DFT results

In4BPAs4 in Imm2 by GFN1-xTB (tight binding) -> lowest optical phonon at the zone centre (negative if imaginary) -267.4 cm⁻¹
2H-WSSe in P63mc by r2SCAN -> density of states within about 0.2 eV of the Fermi level 0.388 states/eV per atom
niobium molybdenum sulfide (NbMoS4), sheet, strained +4% along both in-plane axes by PBEsol -> work function 6.14 eV
tetragonal potassium niobate, +1.8% shear deformation between [110] and [001] by evGW@r2SCAN -> theoretical smallest direct gap 5.096 eV
cesium lead telluride (Cs2PbTe2) in Ibam, under biaxial strain of -1.2% in the (001) plane by PBEsol -> volume 48.3 Å³ per atom
Cu6Ba3SiGe2 in C2/m, under biaxial strain of +0.75% in the (001) plane by HSE06 -> volume 22.5 Å³ per atom
ZnAsP in P3m1 by TM -> formation energy 0.13 eV per atom
calcium magnesium titanium oxide (CaMgTi4O10) in Amm2, -1% uniaxial deformation along [001] by r2SCAN+D3(BJ) -> volume 13.6 Å³ per atom
hafnium titanium molybdenum silicide (HfTi4MoSi4) in P4/m by PBEsol -> formation energy -0.80 eV per atom
cadmium indium sulfide in R3m by TM (remark: doubtful: it includes the strain energy of another functional's geometry) -> formation energy -0.57 eV per atom
copper lanthanum arsenide (Cu3LaAs2) in P-3m1 by r2SCAN -> volume 17.4 Å³ per atom
Ag7Cu3 intermetallic in C2/m by EAM (force field) -> bulk modulus 115 GPa
BaCaCdAs2 in Cmc21 by PBEsol -> formation energy -0.99 eV per atom
MnFe8Ru3Pd4 intermetallic in P4mm by MACE-MPA-0 (machine-learned potential) -> lowest optical phonon at the zone centre (negative if imaginary) 37.21 cm⁻¹
Mg3In2Ge3 in Immm by PET-OMAD-S (machine-learned potential) -> shear modulus (Hill average) 12.83 GPa, Young's modulus (Hill average) 35.43 GPa, Poisson's ratio (Hill average) 0.381, longitudinal speed of sound in a polycrystal 3.576 km/s, transverse speed of sound in a polycrystal 1.571 km/s, elastic Debye temperature 192.1 K
rubidium potassium cadmium oxide (RbKCdO2) in I4mm by MACE-MPA-0+D3(BJ) (machine-learned potential) -> volume 23.4 Å³ per atom
Sn5SiGe6 in P3m1 by PET-OMAD-S (machine-learned potential) -> volume 27.3 Å³ per atom
Sr3SiO in Imma, +1% biaxial strain in the (100) plane by r2SCAN -> theoretical smallest direct gap 0.425 eV; vs expt.: Sr3SiO (Pnma): optical gap 0.84 eV (from a Tauc plot for a direct gap, at room temperature, by diffuse reflectance, on a pressed powder)
FeNi4Zn3 intermetallic in P4/mmm, under biaxial strain of +2% in the (001) plane by SevenNet-l3i5 (machine-learned potential) -> volume 12.0 Å³ per atom
silicon tetrabromide in I-43m, at a pressure of 1 GPa by rev-vdW-DF2 -> volume 34.5 Å³ per atom; vs expt.: SiBr4 (P21/c) at ambient pressure: volume 33.91 Å³/atom (147 K, diffraction)
nickel silver manganese oxide (NiAg2Mn2O6) in R3 by AM05 (remark: doubtful: it includes the strain energy of another functional's geometry) -> formation energy -1.10 eV per atom
MgCdRh8Zn4Ge2 in I4/mmm by WC (remark: doubtful: it includes the strain energy of another functional's geometry) -> formation energy -0.47 eV per atom
TiTaNiGa5 intermetallic in P4/mmm by r2SCAN -> volume 15.0 Å³ per atom
palladium monogermanide in F-43m by HSE06 -> volume 21.7 Å³ per atom; vs expt.: PdGe (Pnma): volume 15.75 Å³/atom (diffraction)